La₂ZnPtO₆ in P2₁/c / r²SCAN / thermal expansion contribution to the band gap temperature coefficient at 300 K: -0.05 meV/K / lattice expansion contribution to the zero-point renormalization of the band gap: -19 meV / thermal expansion contribution to the band gap renormalization at 300 K (including zero-point expansion): -27 meV
BiInSe3 in R3m / r²SCAN / constant-volume temperature coefficient of the bandgap at 300 K: -0.29 meV/K / explicit (electron-phonon) part of the zero-point shift of E_g: -44 meV / electron-phonon renormalization of the band gap at 300 K (fixed lattice): -112 meV
β-Zr₂O(PO₄)₂ / r²SCAN / bandgap temperature coefficient dE_g/dT at 300 K: -0.57 meV/K / zero-point renormalisation (ZPR) of E_g: -714 meV / band-gap renormalisation ΔE_g at T = 300 K: -793 meV / temperature-induced bandgap shift from 0 K to 300 K: -79 meV / directionally averaged high-frequency permittivity: 3.30
wurtzite-stannite Cu₂ZnSiSe₄ / r²SCAN / bandgap temperature coefficient dE_g/dT at 300 K: -0.26 meV/K / zero-point renormalisation (ZPR) of E_g: -65 meV / band-gap renormalisation ΔE_g at T = 300 K: -111 meV / temperature-induced bandgap shift from 0 K to 300 K: -46 meV / directionally averaged high-frequency permittivity: 8.00
Mg₃CdTe₄ in P4̄3m / r²SCAN / constant-volume temperature coefficient of the bandgap at 300 K: -0.63 meV/K / explicit (electron-phonon) part of the zero-point shift of E_g: -84 meV / electron-phonon renormalization of the band gap at 300 K (fixed lattice): -231 meV
Cd4Te3Se in P-43m / r²SCAN / bandgap temperature coefficient dE_g/dT at 300 K: -0.29 meV/K / zero-point renormalisation (ZPR) of E_g: -45 meV / band-gap renormalisation ΔE_g at T = 300 K: -112 meV / temperature-induced bandgap shift from 0 K to 300 K: -67 meV / directionally averaged high-frequency permittivity: 7.30
Mg₆TiO₈ in Fm3̄m / r²SCAN / thermal expansion contribution to the band gap temperature coefficient at 300 K: -0.03 meV/K / lattice expansion contribution to the zero-point renormalization of the band gap: -8 meV / thermal expansion contribution to the band gap renormalization at 300 K (including zero-point expansion): -12 meV
monoclinic As₂Se₃ / r²SCAN / constant-volume temperature coefficient of the bandgap at 300 K: -0.74 meV/K / explicit (electron-phonon) part of the zero-point shift of E_g: -93 meV / electron-phonon renormalization of the band gap at 300 K (fixed lattice): -260 meV
rhombohedral B4C in R-3m / r²SCAN / thermal expansion contribution to the band gap temperature coefficient at 300 K: 0.00 meV/K / lattice expansion contribution to the zero-point renormalization of the band gap: 4 meV / thermal expansion contribution to the band gap renormalization at 300 K (including zero-point expansion): 4 meV
cooperite (PtS) / r²SCAN / bandgap temperature coefficient dE_g/dT at 300 K: -0.30 meV/K / zero-point renormalisation (ZPR) of E_g: -50 meV / band-gap renormalisation ΔE_g at T = 300 K: -115 meV / temperature-induced bandgap shift from 0 K to 300 K: -65 meV / directionally averaged high-frequency permittivity: 12.80
MgCdSe₂ in R3m / r²SCAN / thermal expansion contribution to the band gap temperature coefficient at 300 K: -0.03 meV/K / lattice expansion contribution to the zero-point renormalization of the band gap: -12 meV / thermal expansion contribution to the band gap renormalization at 300 K (including zero-point expansion): -14 meV
MgZn₃Se₄ in P4̄3m / r²SCAN / constant-volume temperature coefficient of the bandgap at 300 K: -0.43 meV/K / explicit (electron-phonon) part of the zero-point shift of E_g: -79 meV / electron-phonon renormalization of the band gap at 300 K (fixed lattice): -171 meV
Cu2HgSiSe4 in Pmn21 / r²SCAN / bandgap temperature coefficient dE_g/dT at 300 K: -0.07 meV/K / zero-point renormalisation (ZPR) of E_g: -42 meV / band-gap renormalisation ΔE_g at T = 300 K: -49 meV / temperature-induced bandgap shift from 0 K to 300 K: -7 meV / directionally averaged high-frequency permittivity: 10.50
pyrite-type MgO₂ / r²SCAN (remark: The zero-point shift is larger than 1.5 eV, far beyond any that we have tested, so it's doubtful) / thermal expansion contribution to the band gap temperature coefficient at 300 K: -0.10 meV/K / lattice expansion contribution to the zero-point renormalization of the band gap: -42 meV / thermal expansion contribution to the band gap renormalization at 300 K (including zero-point expansion): -57 meV
Ag2CdGeS4 in Pna21 / r²SCAN / constant-volume temperature coefficient of the bandgap at 300 K: -0.23 meV/K / explicit (electron-phonon) part of the zero-point shift of E_g: -85 meV / electron-phonon renormalization of the band gap at 300 K (fixed lattice): -120 meV
InGa₃O₆ in Cm / r²SCAN / bandgap temperature coefficient dE_g/dT at 300 K: -0.82 meV/K / zero-point renormalisation (ZPR) of E_g: -446 meV / band-gap renormalisation ΔE_g at T = 300 K: -596 meV / temperature-induced bandgap shift from 0 K to 300 K: -150 meV / directionally averaged high-frequency permittivity: 3.90
rock salt ScN in Fm3̄m / r²SCAN / bandgap temperature coefficient dE_g/dT at 300 K: 0.24 meV/K / zero-point renormalisation (ZPR) of E_g: -17 meV / band-gap renormalisation ΔE_g at T = 300 K: 24 meV / temperature-induced bandgap shift from 0 K to 300 K: 41 meV / directionally averaged high-frequency permittivity: 10.20; vs measured: ScN (Fm-3m): electronic permittivity = 8.3 (film, spectroscopic ellipsometry)
MgZn₃O₄ in Pmn2₁ / r²SCAN / bandgap temperature coefficient dE_g/dT at 300 K: -0.45 meV/K / zero-point renormalisation (ZPR) of E_g: -304 meV / band-gap renormalisation ΔE_g at T = 300 K: -375 meV / temperature-induced bandgap shift from 0 K to 300 K: -71 meV / directionally averaged high-frequency permittivity: 3.80
alpha-Si₃N₄ / r²SCAN / constant-volume temperature coefficient of the bandgap at 300 K: -0.39 meV/K / explicit (electron-phonon) part of the zero-point shift of E_g: -519 meV / electron-phonon renormalization of the band gap at 300 K (fixed lattice): -573 meV
CaY2O4 in Fd-3m / r²SCAN / constant-volume temperature coefficient of the bandgap at 300 K: -0.49 meV/K / explicit (electron-phonon) part of the zero-point shift of E_g: -452 meV / electron-phonon renormalization of the band gap at 300 K (fixed lattice): -520 meV
MgHf₂O₅ in Cmcm / r²SCAN / constant-volume temperature coefficient of the bandgap at 300 K: -0.88 meV/K / explicit (electron-phonon) part of the zero-point shift of E_g: -516 meV / electron-phonon renormalization of the band gap at 300 K (fixed lattice): -662 meV